First-principles data

* In3GaAl2As6 (Pm), Ge substituting for Al (site 2 of 2), 1 in 4: DFT (r2SCAN) theoretical largest energy gap near the Fermi level 0.248 eV, theoretical energy of the lowest unoccupied state relative to the highest occupied state 0.000 eV
* LiRh4GaO8 (F-43m): hybrid DFT (HSE06) theoretical largest energy gap near the Fermi level 2.679 eV, theoretical energy of the lowest unoccupied state relative to the highest occupied state 2.679 eV
* MgFePO5 (P1), neutral H interstitial, 32-atom cell: r2SCAN-L theoretical largest energy gap near the Fermi level 0.581 eV, theoretical energy of the lowest unoccupied state relative to the highest occupied state 0.000 eV
* W5S7Se3, Te substituting for S (site 3 of 7) in a sheet, 1 in 14: hybrid DFT (HSE06) theoretical largest energy gap near the Fermi level 2.286 eV, theoretical energy of the lowest unoccupied state relative to the highest occupied state 2.286 eV
* 3R beta-CuCNS, iron replacing copper, 1 in every 8 substituted: PBE0-1/3 theoretical largest energy gap near the Fermi level 4.000 eV, theoretical energy of the lowest unoccupied state relative to the highest occupied state 4.000 eV, M_tot per cell 3 μ_B, largest on-site spin moment 2.619 μ_B; vs experimental value: CuCNS (β, R3m): optical gap 3.6 eV (p-type, absorption edge at 345 nm, diffuse reflectance)
* Mg2Cd2S3Te (R3m), As substituting for Te, 1 in 4: hybrid DFT (HSE06) (remark: doubtful) theoretical largest energy gap near the Fermi level 1.048 eV, M_tot per cell 0.000 μ_B, largest on-site spin moment 0.000 μ_B
* Sc2In2GaN5 (R-3m): MN12-SX theoretical largest energy gap near the Fermi level 2.390 eV, theoretical energy of the lowest unoccupied state relative to the highest occupied state 2.390 eV
* 2H delafossite CuGaO2: hybrid DFT (HSE06) theoretical largest energy gap near the Fermi level 2.442 eV, theoretical energy of the lowest unoccupied state relative to the highest occupied state 2.442 eV; vs experimental value: CuGaO2 (phase not stated): optical gap 3.6 eV (direct absorption edge, at F and L points)
* Si (C2/m), aluminum substitutional (site 1 of 4), 2.08% Al doping: DD-r2SCANH theoretical largest energy gap near the Fermi level 0.417 eV, largest on-site spin moment 0.052 μ_B; vs experimental value: undoped Si (α): band gap 1.1 eV
* HgTe (P3221), Ca substituting for Hg, 8.33% Ca: DFT (PBEsol) theoretical largest energy gap near the Fermi level 0.255 eV, theoretical energy of the lowest unoccupied state relative to the highest occupied state 0.255 eV; vs experimental value: undoped HgTe (phase not stated): band gap 0.0 eV (zero-gap material)
* NaMnSi2O6 (C2/c), neutral Mn vacancy, 40-atom cell: r2SCANh theoretical largest energy gap near the Fermi level 1.492 eV, theoretical energy of the lowest unoccupied state relative to the highest occupied state 1.492 eV, M_tot per cell 9 μ_B, largest on-site spin moment 2.667 μ_B
* MgGeP2O8 (C2/m): hybrid DFT (HSE06) theoretical largest energy gap near the Fermi level 5.536 eV, theoretical energy of the lowest unoccupied state relative to the highest occupied state 5.536 eV
* CaMgGe (P31m): hybrid DFT (HSE06) theoretical largest energy gap near the Fermi level 0.262 eV, theoretical energy of the lowest unoccupied state relative to the highest occupied state 0.262 eV
* K2BaMnV2O8 (P-3m1): HISS theoretical largest energy gap near the Fermi level 4.655 eV, theoretical energy of the lowest unoccupied state relative to the highest occupied state 4.655 eV, largest on-site spin moment 4.433 μ_B
* Ag2CO3 (P-6), boron replacing carbon (site 1 of 3), 1 in every 6 substituted: mBEEF (remark: doubtful: the moment doesn't fit the electron count, so bands are partly filled on this k-mesh) theoretical largest energy gap near the Fermi level 0.812 eV, theoretical energy of the lowest unoccupied state relative to the highest occupied state 0.000 eV; vs experimental value: undoped Ag2CO3 (monoclinic, P21/m): band gap 2.5 eV
* TaTe2Br2 (C2/m), arsenic replacing tellurium (4-fold site), 1 in every 16 substituted: HSE06+D3(BJ) (remark: doubtful) theoretical largest energy gap near the Fermi level 0.262 eV, theoretical energy of the lowest unoccupied state relative to the highest occupied state 0.000 eV
* GaAl4AsSb4 (R3m): hybrid DFT (HSE06) theoretical largest energy gap near the Fermi level 0.472 eV, theoretical energy of the lowest unoccupied state relative to the highest occupied state 0.472 eV
* HgTeSe2, two-dimensional structure: HSE12 theoretical largest energy gap near the Fermi level 2.456 eV, theoretical energy of the lowest unoccupied state relative to the highest occupied state 2.456 eV
* zinc-blende CdS (F-43m), calcium replacing cadmium, 1 in every 16 substituted: B1WC theoretical largest energy gap near the Fermi level 2.132 eV, theoretical energy of the lowest unoccupied state relative to the highest occupied state 2.132 eV; vs experimental value: undoped CdS (sphalerite, F-43m): band gap 2.42 eV (298 K)
* BSe, carbon replacing boron in a sheet, 1 in every 32 substituted: hybrid DFT (HSE06) (remark: doubtful: differences from other cells or methods may come from unequal k-meshes, smearings or other settings) theoretical largest energy gap near the Fermi level 2.274 eV, M_tot per cell 1 μ_B, largest on-site spin moment 0.186 μ_B
* Ga2TeSe (P-1): MVS theoretical largest energy gap near the Fermi level 1.243 eV, theoretical energy of the lowest unoccupied state relative to the highest occupied state 1.243 eV; vs experimental value: GaTe0.5Se0.5 (alloy, monoclinic, C2/m): band gap 1.8 eV (nanostructure, photoluminescence)
* wurtz-stannite Ag2CdSiS4, arsenic replacing sulfur (site 1 of 3), 1 in every 16 substituted: TPSSh (remark: doubtful) theoretical largest energy gap near the Fermi level 0.710 eV; vs experimental value: undoped Ag2CdSiS4 (Pmn21): band gap 2.56 eV (powder, diffuse reflectance)
* ilmenite LiNbO3: DD-r2SCANH theoretical largest energy gap near the Fermi level 6.498 eV, theoretical energy of the lowest unoccupied state relative to the highest occupied state 6.498 eV; vs experimental value: LiNbO3 (R3c): band gap 3.88 eV (UV absorption edge)
* BeCd3S4 (P-43m), arsenic replacing sulfur, 1 in every 16 substituted: DFT (PBEsol) theoretical largest energy gap near the Fermi level 1.162 eV, theoretical energy of the lowest unoccupied state relative to the highest occupied state 0.000 eV